DFT results

Q: What does r²SCAN give for Y3ScSi6Ge6 (space group Cm)?
A: The volume is 19.3 Å³ per atom.

Task: estimate the PET-OMAD-S (machine-learned potential) result for Ca5Au4Ge (space group P4/mmm).
Answer: volume 22.8 Å³ per atom

Task: estimate the GGA-PBEsol result for HfPd5Si (space group Cmmm, orthorhombic).
Answer: volume 15.3 Å³ per atom

Task: estimate the GGA-PBEsol result for TaAs2 (space group I4/mmm).
Answer: volume 16.3 Å³ per atom

Task: estimate the GGA-PBEsol result for Sc4Te3Se3 (space group C2, monoclinic).
Answer: volume 26.2 Å³ per atom

Q: What does GGA-PBEsol give for Mg5LaAg4 (space group P4/mmm, tetragonal)?
A: The volume is 19.9 Å³ per atom.

Q: What does EAM (force field) give for Ti5Co6Ni (space group Immm, orthorhombic) (remark: doubtful: it relaxed to a cell whose proportions differ from the given one's by over 8%)?
A: The volume is 13.7 Å³ per atom.

Q: What does GGA-PBEsol give for LaAgSb2 (space group P4/nmm)?
A: The volume is 25.5 Å³ per atom.

Task: estimate the r²SCAN result for Y3Sc3C2 (space group C2, monoclinic).
Answer: volume 22.6 Å³ per atom

Task: estimate the GGA-PBEsol result for Co2Ge3O8 (space group C2/m, monoclinic).
Answer: volume 10.3 Å³ per atom

Q: What does r²SCAN give for CdFeGe2O6 (space group C2/c, monoclinic)?
A: The volume is 12.1 Å³ per atom.

Task: estimate the GGA-PBEsol result for Be3Zn3SiGe5As12 (space group C2, monoclinic).
Answer: volume 20.9 Å³ per atom

Task: estimate the revTPSS result for Rb3AsS4 (space group I-43m, cubic).
Answer: volume 32.7 Å³ per atom

Task: estimate the SevenNet-0 (machine-learned potential) result for Mg2Sc2Ag3 (space group R-3m, rhombohedral).
Answer: volume 21.5 Å³ per atom

Task: estimate the HSEsol result for CdHg5Te6 (space group P31m, trigonal).
Answer: volume 33.9 Å³ per atom

Q: What does r²SCAN give for MgZrNi2 (space group P4/mmm, tetragonal)?
A: The volume is 15.0 Å³ per atom.

Task: estimate the GGA-PBEsol result for Ga2V2O7 (space group C2/m, monoclinic).
Answer: volume 11.5 Å³ per atom

Task: estimate the MACE-MPA-0 (machine-learned potential) result for Mg2Pd3Bi (space group C2/m, monoclinic).
Answer: volume 17.8 Å³ per atom

Q: What does GGA-PBEsol give for Ga4AlSb5 (space group I-4m2, tetragonal)?
A: The volume is 28.7 Å³ per atom.

Task: estimate the GGA-PBEsol result for WTa4Nb2 (space group Cm, monoclinic).
Answer: volume 17.3 Å³ per atom

Task: estimate the HSE result for ZnAlInSiN4 (space group I-4, tetragonal).
Answer: volume 11.4 Å³ per atom

Q: What does PET-MAD-S 1.6 (machine-learned potential) give for Ca3YZr2N6 (space group C2/m, monoclinic)?
A: The volume is 13.8 Å³ per atom.

Q: What does r²SCAN give for Zr3Ni4Si2Ge2 (space group Cm, monoclinic)?
A: The volume is 14.6 Å³ per atom.

Q: What does GGA-PBEsol give for CaMgSi2P4 (space group I-4)?
A: The volume is 20.5 Å³ per atom.

Q: What does GGA-PBEsol give for HfTiMnRu (space group F-43m)?
A: The volume is 14.6 Å³ per atom.

Task: estimate the rev-vdW-DF2 result for HfTaV2S8 (space group P2/m, monoclinic).
Answer: volume 18.8 Å³ per atom

Task: estimate the SevenNet-0 (machine-learned potential) result for DyAgSb2 (space group P4/nmm, tetragonal).
Answer: volume 24.6 Å³ per atom
Experiment gives it a volume of 23.78 Å³/atom (diffraction).

Q: What does r²SCAN give for Y2NiF8 (space group C2/m, monoclinic)?
A: The volume is 13.0 Å³ per atom.

Task: estimate the MACE-MPA-0 (machine-learned potential) result for Ru2Co3Ni2 (space group Cm).
Answer: volume 11.9 Å³ per atom

Task: estimate the r²SCAN result for RuNi3GeSi3 (space group R3, rhombohedral).
Answer: volume 11.9 Å³ per atom

Task: estimate the r²SCAN result for TiNb2Ga3 (space group P2/m).
Answer: volume 16.0 Å³ per atom

Task: estimate the GGA-PBEsol result for Be3ZnTe2S2 (space group Cmm2, orthorhombic).
Answer: volume 19.2 Å³ per atom